Computed values

Experimentally, NaAlSe2 (C2/c) has a volume of 24.88 Å³/atom (diffraction). DFT (r2SCAN) gives NaAlSe2 (space group Pna21) a cell volume per atom of 26.5 A^3/atom.
hybrid DFT (HSE06) gives Ba(N3)2 (space group I4/mmm) a cell volume per atom of 18.4 A^3/atom.
DFT (PBEsol) predicts that cubic Pb1 Pd1 Tl1 (space group F-43m, #216) has a cell volume per atom of 24.2 A^3/atom.
DFT (r2SCAN) predicts that Nb5Se2S2 (space group C2/m) has a cell volume per atom of 18.0 A^3/atom.